Computed values

Task: estimate the AM05 result for Ge substituting for Ga in Hf3Ta2Ga3 (P63/mcm) (1 in 12).
Answer: average DOS within approximately ±0.4 eV of the Fermi level 0.508 states/eV per atom

Task: estimate the PET-OMat-S (machine-learned potential) result for a Zn atom occupying a Co lattice site (Zn_Co) in inverse Heusler Mn₂CoGe (1 of 8 replaced).
Answer: substitutional energy 1.52 eV

Task: estimate the PBEsol+DMFT result for GdCo₉Si₂ (I4₁/amd, No. 141).
Answer: largest lasting magnetic moment of any d shell in the paramagnetic regime 0.453 μ_B and highest instantaneous on-site magnetic moment of the d electrons 1.480 μ_B

Q: What does r²SCAN give for a Ca atom occupying a Sr lattice site (Ca_Sr) (next to 4 Rh and 4 Si) in Sr₂Rh₂GeSi (P4mm, No. 99) (1 of 8 replaced)?
A: The average DOS within approximately ±0.4 eV of the Fermi level is 0.480 states/eV per atom.

Task: estimate the MACE-MPA-0 (machine-learned potential) result for Ni₄TeSSe₆ (Cm, No. 8) (remark: doubtful: it includes the strain energy of another functional's geometry).
Answer: Ni₂TeSe₃–Ni₂SSe₃ mixing energy (C2/m endmembers as reference) 4.973 meV atom⁻¹

Task: estimate the HSE06 result for Sr₂MgS₃ (P-3m1, No. 164).
Answer: average electron effective mass 0.42 m_0

Task: estimate the AM05 result for rhombohedral barium bismuthate (10-10) (thickness t = 7.1 Å).
Answer: electron affinity (EA) 3.74 eV

Task: estimate the HSE06 result for the (100) surface of Zr3TiN4 (I4/mmm) (9.0 Å film) (remark: doubtful: it includes the strain energy of another functional's geometry).
Answer: E_surf 1.48 J/m^2

Q: What does PBEsol give for Ca₄In₂O (I4₁/amd, No. 141)?
A: The elastic stiffness coefficient c33 is 78.04 GPa, the elastic stiffness coefficient c44 is 44.69 GPa, the νH is 0.196, the polycrystalline longitudinal elastic wave velocity vl is 4.828 km/s, the speed of sound (shear waves, polycrystal) is 2.969 km/s and the elastic-constant Debye temperature TD is 341.8 K.

Task: estimate the PBEsol result for Ir₆Zn₅Ge (010) (Cmmm, No. 65) (thickness t = 19.1 Å).
Answer: work function φ 5.06 eV

Q: What does MACE-MPA-0 (machine-learned potential) give for Na₂US₃ (010) (C2/m, No. 12) (thickness t = 17.8 Å)?
A: The E_surf is 0.94 J/m^2.

Task: estimate the HSE06 result for BaSn₂Te₃ (010) (P-1, No. 2) (thickness t = 14.0 Å) (remark: doubtful: it includes the strain energy of another functional's geometry).
Answer: E_surf 0.21 J/m^2

Task: estimate the LDA result for Zr₄AuAs (101) (P4/mcc, No. 124) (thickness t = 8.4 Å).
Answer: work function φ 3.43 eV

Task: estimate the PET-OMat-S (machine-learned potential) result for Mg4Ir2GeSi (P-6m2).
Answer: bulk modulus B0 103 GPa

Task: estimate the TM result for V₂In (110) (I4/mmm, No. 139) (thickness t = 4.5 Å).
Answer: average DOS within approximately ±0.2 eV of the Fermi level 1.260 states/eV per atom

Q: What does r²SCAN+rVV10 give for Ag₂CrGaF₈ (010) (Cmmm, No. 65) (thickness t = 3.8 Å) (remark: doubtful: it includes the strain energy of another functional's geometry)?
A: The E_surf is 0.22 J/m^2.

Task: estimate the r²SCAN+rVV10 result for a Mo atom occupying a Co lattice site (Mo_Co) in Co₃Si (P6₃/mmc, No. 194) (1 of 18 replaced).
Answer: average DOS within approximately ±0.4 eV of the Fermi level 1.015 states/eV per atom

Q: What does LAK give for barium ruthenate (P6₃mc, No. 186) (remark: doubtful: it includes the strain energy of another functional's geometry)?
A: The formation energy is -2.08 eV/atom.

Task: estimate the HSE06 result for a neutral Ca antisite on the Zn site (Ca_Zn) in SrCaZn₂Si₂ (P-3m1, No. 164) (24-atom simulation cell) (remark: doubtful: the average over energy may be far from the value at the Fermi level itself, and can even change the other way).
Answer: average DOS within approximately ±0.4 eV of the Fermi level 0.176 states/eV per atom

Task: estimate the r²SCAN result for NbW₃Mo₂ (110) (Imma, No. 74) (thickness t = 8.1 Å).
Answer: work function φ 4.01 eV

Q: What does r²SCAN give for Co₃Ni (P6₃/mmc, No. 194)?
A: The theoretical band-gap energy is 0.00 eV.

Task: estimate the LDA result for Hg₃SSe₂ (010) (Cc, No. 9) (thickness t = 6.4 Å).
Answer: ionization potential 5.45 eV

Task: estimate the SevenNet-0 (machine-learned potential) result for a neutral Mg vacancy (11-fold site) in BaMg6Zn4 (P-6m2) (33-atom cell, from the pure elements).
Answer: E_form 0.89 eV

Q: What does HSE06 give for a Mn atom occupying a W lattice site (Mn_W) in wolframite-type magnesium tungstate (P2/c, No. 13) (1 of 4 replaced)?
A: The theoretical max. energy gap near EF is 1.816 eV, the theoretical electronic gap between occupied and empty levels is 1.765 eV, the net spin magnetisation per cell is 1 μ_B and the highest spin moment of any atom is 2.015 μ_B.
In the lab, undoped MgWO4 (wolframite, P2/c) shows a band gap of 4.06 eV (direct, optical absorption).

Task: estimate the HISS result for SrAuP (001) (P2₁3, No. 198) (thickness t = 13.1 Å).
Answer: ionization potential 4.14 eV

Task: estimate the WC result for Mg₄Au₂Sn (10-11) (R-3m, No. 166) (thickness t = 11.9 Å).
Answer: work function φ 3.74 eV

Task: estimate the HSE06 result for SrPd₂Au₄ (100) (I4/mmm, No. 139) (thickness t = 7.0 Å) (remark: doubtful: it includes the strain energy of another functional's geometry).
Answer: E_surf 0.90 J/m^2

Task: estimate the r²SCAN result for a neutral N interstitial (Nᵢ) in Ca₂PtNi₃ (R-3m, No. 166) (24-atom supercell, elemental reference states).
Answer: E_form -0.74 eV

Task: estimate the PBEsol+DMFT result for YCuMnGe₂ (I-4m2, No. 119).
Answer: largest lasting magnetic moment of any d shell in the paramagnetic regime 3.115 μ_B and highest instantaneous on-site magnetic moment of the d electrons 3.345 μ_B

Q: What does LDA give for MgSn₂Sb₂ (100) (Cmc2₁, No. 36) (thickness t = 9.5 Å)?
A: The work function φ is 4.11 eV.

Task: estimate the PBEsol result for Nb₃Ru₄Cu (I4/mmm, No. 139) (remark: without LO-TO splitting).
Answer: top zone-centre optical mode 267 cm^-1

Q: What does HSE06 give for NdCoAsO (P4/nmm, No. 129)?
A: The average DOS within approximately ±0.2 eV of the Fermi level is 0.661 states/eV per atom, the spin polarization near the Fermi level is 83.09 % and the highest spin moment of any atom is 2.936 μ_B.
In the lab, it shows an ordered moment of 1.39 μB (tetragonal ZrCuSiAs type, for Nd, 0.3 K, powder neutron diffraction).